DFT results

[MACE-MPA-0 (machine-learned potential)] calcium aluminum oxide (CaAl₂O₄) [P2₁/m]: volume = 11 Å³ per atom; vs expt.: CaAl2O4 (P21/c): volume = 12.76 Å³/atom (diffraction)
[r2SCAN] ZnCd₄S₂Te₃ [R3m]: volume = 30 Å³ per atom
[PET-OMat-S (machine-learned potential)] strontium carbide (SrC₆) [R-3m]: volume = 11 Å³ per atom
[SOGGA] calcium nitride (Ca₃N₂) [P-3m1], (10-10) plane strained biaxially by -2.4%: volume = 17 Å³ per atom
[PBEsol] ScInAuAl intermetallic [Pmmm]: volume = 19 Å³ per atom
[r2SCAN] Sr₂Ag intermetallic [Pnnm]: volume = 44 Å³ per atom
[optB88-vdW] ZrPt₂S₂Te₄ [P3m1], (0001) plane strained biaxially by +1.5%: volume = 26 Å³ per atom
[OFR2] Al5GaSn [P4/mmm]: volume = 19 Å³ per atom
[r2SCAN] ZrTiN2O [C2/m]: volume = 12 Å³ per atom
[SevenNet-l3i5 (machine-learned potential)] Nowotny–Juza LiZnAs: volume = 18 Å³ per atom
[TM] Ta₃Pd intermetallic [Cmmm]: volume = 17 Å³ per atom
[rVV10] magnesium mercury iodide (Mg₂HgI₆) [C2/m]: volume = 36 Å³ per atom